Compound, Symmetry, System, Functional, Remark, Result, observed
orthorhombic KCuO2, Cmcm, -, "r2SCAN, from the elastic constants", -, longitudinal sound velocity vl (polycrystalline average) 4.53 km s⁻¹; polycrystalline transverse sound velocity 2.43 km s⁻¹; ΘD (elastic) 269 K, -
cubic UO3, Pm-3m, -, r²SCAN, -, calculated smallest direct gap 2.01 eV, UO3 (P21): band gap 2.17 eV (experimental value quoted from Idriss)
LaMg2Ag2, I4/mmm, -, "PET-MAD, quasi-harmonic to first order (on a structure that the potential relaxed and DFT didn't)", -, "αL (directional avg., 300 K, ML potential) 16.4 ppm/°C; average Grüneisen parameter at room temperature from a machine-learning potential 1.74; linear thermal expansion coefficient along the a axis at room temperature from a machine-learning potential 14.8 ppm/°C; linear thermal expansion coefficient along the b axis at room temperature from a machine-learned potential 14.8 ppm/°C; thermal expansion coefficient along the c axis at room temperature from a machine-learned potential 19.4 ppm/°C", -
Nd4Ti4O9Se5, Amm2, -, r²SCAN, -, mean atomic volume 17.4 Å³ per atom, -
hexagonal NaYbIn4, P-6m2, -, GGA-PBE, -, calculated density 6.66 g/cm³; energy relative to the most stable decomposition products 19 meV per atom; cohesive energy Ec 2.28 eV per atom; D(EF) 0.60 per eV per atom, -
trigonal Cd3Si8C8, P-3m1, -, r²SCAN, -, width of the hyperbolic energy window 0.34 eV; chroma 35; CIE 1976 lightness (L*) 80; color coordinate a* 1; color coordinate b* 35; minimum plasma energy over polarizations 0.00 eV, -
Cr3C2, Cmcm, -, GGA-PBEsol, -, mean atomic volume 8.7 Å³ per atom, Cr3C2 (Pnma): volume 8.98 Å³/atom (diffraction)
stannite CuZn2GaS4, -, -, r²SCAN, -, ε∞ (r2SCAN) 6.29, -
rhombohedral CaZrN2, R-3m, -, r²SCAN, -, εs 77.4, -
alpha-MoO3, Pnma, -, "r2SCAN, of the electrons alone, at long wavelengths", -, birefringence Δn 0.368; refractive index 2.250, refractive index 2.3
trigonal Rb2AgRhBr6, P-3m1, -, GGA-PBEsol, -, calculated density 4.58 g/cm³, -
rhombohedral CaGeO3, R-3c, -, r²SCAN, -, effective mass of electrons 0.46 m0, -
PaHO, F-43m, -, r²SCAN, -, net magnetic moment μ 0.00 μB/atom, -
orthorhombic Na2CuSb, Cmcm, "temperature: 600, doping: 19", scattering in proportion to the density of states in r2SCAN, -, "thermoelectric power for 10¹⁹ electrons/cm³ at 600 K in the DOS scattering model -235 uV/K; S (p = 10¹⁹ cm⁻³, T = 600 K, 1/τ ∝ DOS) 278 uV/K", -
CsNb3S6, P-31m, -, r²SCAN, the magnetic order is undecided, net magnetic moment μ 0.09 μB/atom, -
tetragonal CuHS, P4/nmm, -, r2SCAN+D4, -, calculated density 4.00 g/cm³, -